According to vdW-DF3-opt1, Sc2Cu2Zn3 (100) (C2/m, monoclinic) (8.3 Å thick) (remark: doubtful: it includes the strain energy of another functional's geometry) has a specific surface energy of 1.56 J m-2. According to TM, AgMnTiS4 (Imma) has a D(E) averaged from about 0.4 eV below to about 0.4 eV above E_F of 0.422 states/eV per atom and a largest atomic spin magnetic moment of 3.240 μB. According to LDA, a Lu substitutional on Ru in B2 ruthenium aluminide (Pm-3m, cubic) (1 out of 16) (remark: doubtful: it includes the strain energy of another functional's geometry) has an energy of substitution of 0.95 eV. At the optPBE-vdW level, a 2D form of zinc metastannate (R3m, rhombohedral) (3-layer) (remark: doubtful) shows a vacuum work function of 5.61 eV. At the LDA level, ScFe4As2 (P42/mnm, tetragonal) shows a D(E) averaged from about 0.4 eV below to about 0.4 eV above E_F of 0.960 states/eV per atom, a spin polarization near the Fermi level of 3.67 % and a largest atomic spin magnetic moment of 1.435 μB. At the r2SCAN level, ScAlTaNbO8 (Cm) shows an enthalpy of formation of -3.28 eV atom⁻¹. At the r2SCAN level, Hf2Zr2NbN5 (I4mm, tetragonal) shows an a-axis lattice constant of 3.195 Å and a lattice constant c of 22.77 Å. According to HSE06, Cu2CdGeTe4 (I-42m, tetragonal) (remark: doubtful) has a calculated widest gap in the density of states around E_F of 0.684 eV. According to HISS, the (110) surface of Y5CuGa4 (P4/mmm) (9.8 Å film) (remark: doubtful: it includes the strain energy of another functional's geometry) has a specific surface energy of 1.07 J m-2. At the LDA level, TaNbW2S8 (P-6m2, hexagonal) shows a D(E) averaged from about 0.4 eV below to about 0.4 eV above E_F of 0.362 states/eV per atom. According to MS-B86bl, Mg2Pt5AsP (P4mm, tetragonal) has an enthalpy of formation of -0.59 eV atom⁻¹. According to PBE0, H substituting for O in Rb3WO3F3 (R3) (1 in 9) (remark: doubtful: differences from other cells or methods may come from unequal k-meshes, smearings or other settings) has a largest atomic spin magnetic moment of 0.409 μB. According to PBEsol, a Fe substitutional on Co (site 1 of 5) in RhCo4 (P-6m2, hexagonal) (4.17% Fe substitution) has a D(E) averaged from about 0.4 eV below to about 0.4 eV above E_F of 1.164 states/eV per atom, a spin polarization near the Fermi level of -25.08 %, a total magnetic moment per cell of 43 μB and a largest atomic spin magnetic moment of 2.531 μB. At the LDA level, CaMnIrGe2 (100) (I-4m2, tetragonal) (6.0 Å thick) shows a vacuum work function of 3.76 eV. According to r2SCAN, a neutral Pt vacancy (site 3 of 5) in Y3Pt12Ga (P4/mmm, tetragonal) (32 atoms per supercell) has an average outward breathing displacement of the defect's nearest neighbours of 0.000 Å and a greatest distance moved by any host atom of 0.041 Å. At the HSE06 level, V3B3C (001) (Cmcm, orthorhombic) (5.9 Å thick) shows a D(E) averaged from about 0.2 eV below to about 0.2 eV above E_F of 0.282 states/eV per atom. According to LDA, the (11-20) surface of MnNi3Ga2 (P-3m1) (8.1 Å film) has a D(E) averaged from about 0.2 eV below to about 0.2 eV above E_F of 0.637 states/eV per atom, a spin polarization near the Fermi level of -23.54 % and a largest atomic spin magnetic moment of 3.792 μB. According to HSE06, MgPd2 (001) (Pnma, orthorhombic) (16.2 Å thick) has a D(E) averaged from about 0.2 eV below to about 0.2 eV above E_F of 0.204 states/eV per atom. According to HSE06, Rb2PBr5 (100) (I4mm, tetragonal) (11.6 Å thick) has an electron affinity (EA) of 3.11 eV. At the BLYP+D3 level, a sheet of AlPS4 (C2/m) (2 layers) shows a calculated minimum direct band gap of 2.304 eV. According to HSE06, a Ge substitutional on P (6-fold site) in ordered InP0.5Sb0.5 (P-1, triclinic) (1 out of 9) has a D(E) averaged from about 0.4 eV below to about 0.4 eV above E_F of 0.246 states/eV per atom. According to WC, Sc3CuZnCd2Si2 (Amm2) (remark: doubtful: it includes the strain energy of another functional's geometry) has an enthalpy of formation of -0.53 eV atom⁻¹. According to r2SCAN+SOC, a neutral Zn vacancy (site 2 of 4) in SrCa3Zn8 (Cm) (36-atom cell, from the pure elements) (remark: doubtful: it includes the strain energy of another functional's geometry) has an energy of formation of 1.23 eV. According to r2SCAN+SOC, V3Mo (110) (Fm-3m, cubic) (8.5 Å thick) has a D(E) averaged from about 0.2 eV below to about 0.2 eV above E_F of 1.166 states/eV per atom. At the r2SCAN+rVV10 level, NbCr2S6 (C2/m) shows a volume of 18.4 Å³ per atom. According to AM05, neutral antisite Sc on the Zn sublattice in ScZnVO4 (Imma, orthorhombic) (28-atom simulation cell, with respect to the elemental phases) (remark: doubtful: it includes the strain energy of another functional's geometry) has an energy of formation of -3.73 eV. According to HSE06, Al8N4P2SbAs (Pm, monoclinic) has a calculated band gap of 0.00 eV. At the PBEsol level, NbMoSi (Pnma, orthorhombic) shows a D(E) averaged from about 0.4 eV below to about 0.4 eV above E_F of 0.679 states/eV per atom. At the HSE06 level, a neutral Ni vacancy in Ru3CoNi2Al6 (I4/mmm, tetragonal) (24 atoms per supercell) shows a D(E) averaged from about 0.4 eV below to about 0.4 eV above E_F of 0.169 states/eV per atom. According to PBEsol, the (010) surface of cotunnite HfO2 (Pnma) (8.2 Å film) has a specific surface energy of 1.48 J m-2. According to CAM-B3LYP, stannite Cu2CdSnS4 (I-42m) has a calculated widest gap in the density of states around E_F of 3.818 eV and a calculated E_gap (HOMO-LUMO) of 3.818 eV. As measured, it has a band gap of 1.38 eV. According to HSE06, hexagonal potassium bismuthide (0001) (P63/mmc, hexagonal) (21.7 Å thick) has an average nearest-neighbour interatomic distance of 3.615 Å, a separation of the film's two opposite outermost atomic planes of 20.07 Å and a minimum nearest-neighbour distance of 3.573 Å.